Formula & Symmetry & System & Functional & Remark & Result & expt. \\
\hline
CrF5OV & P1 & - & PBE+U & - & lattice constant a 5.224 Å; lattice constant b 5.224 Å; lattice constant c 13.41 Å & - \\
ordered Cd$_{0.25}$Zn$_{0.75}$O & Amm2, #38 & under biaxial strain of -1% in the (001) plane & vdW-DF2 & - & hole mass (harmonic mean over directions) 0.258 m_e & - \\
ZrSe$_2$ & - & 2D sheet & PW91 & - & ionization energy 5.70 eV & - \\
fcc Pt & - & - & GFN1-xTB (tight binding) & - & volume 17.3 Å³ per atom & volume = 15.09 Å³/atom (diffraction) \\
Ni$_6$SiGe$_2$ & P-6, #174 & - & PET-OMat-S (machine-learned potential) & - & shear modulus (Hill average) 64.00 GPa; Young's modulus (Hill average) 171.1 GPa; elastic constant C11 284.7 GPa; elastic constant C12 140.2 GPa; elastic constant C13 152.0 GPa; elastic constant C33 174.3 GPa & - \\
ordered Sn$_{0.2}$Si$_{0.8}$C & R3m, #160 & - & GFN1-xTB (tight binding) & - & elastic constant C13 81.32 GPa; elastic constant C33 421.2 GPa; elastic constant C44 92.91 GPa & - \\
Na2PtI6 & Fm-3m & - & rSCAN & doubtful & hole mass (harmonic mean over directions) 0.829 m_e & - \\
In8P3NAs4 & R3m & - & PBEsol & doubtful & shear modulus (Hill average) 28.36 GPa; Young's modulus (Hill average) 74.11 GPa; elastic constant C11 108.1 GPa; elastic constant C12 44.01 GPa; elastic constant C13 37.98 GPa; elastic constant C33 118.3 GPa & - \\
K$_2$SnGeCl$_6$ & Pm, #6 & - & MS2 & doubtful: it includes the strain energy of another functional's geometry & formation energy -1.44 eV per atom & - \\
Cr$_2$SiO$_5$ & Cmc2$_1$, #36 & - & PBE+U & - & computed gap between filled and empty bands at the mesh's k-points, which can be wider than the band gap (0 if under 0.1 eV) 1.65 eV & - \\
PdPtGe$_2$ & P4mm, #99 & P4mm starting geometry & PBEsol & - & lattice constant a 3.498 Å; lattice constant c 5.090 Å; density 11.91 g/cm³; mean distance to the nearest neighbour 2.527 Å; shortest distance from Pt to another atom 2.526 Å & - \\
corundum-type In$_2$O$_3$ & - & - & PBE & - & computed band gap 0.96 eV & optical gap = 3.7 eV (corundum (α)) \\
ordered Ga$_{0.75}$Al$_{0.25}$N & Cm, #8 & +2.4% [001] uniaxial strain, lateral dimensions fixed & HSE06@PBE & - & computed smallest direct gap 3.504 eV & Ga0.75Al0.25N (alloy, P63mc): band gap = 3.95 eV (film, 106 nm, 300 K, spectroscopic ellipsometry) \\
ordered Si$_{0.5}$Sn$_{0.5}$ & R-3m, #166 & - & PET-OMAD-S (machine-learned potential) & - & lowest optical phonon at the zone centre (negative if imaginary) 44.92 cm⁻¹ & - \\
In$_2$AlGaAsSb$_3$ & Amm2, #38 & [001], [010] shear strain component = +5.4% & PBEsol & - & energy relative to the unstrained cell 8.667 meV/atom; shear stress 1.664 GPa & - \\
Zr$_5$SiSn$_3$ & P6$_3$/mcm, #193 & fixed Zr$_5$CuSn$_3$ cell & r2SCAN & - & computed band gap 0.00 eV & - \\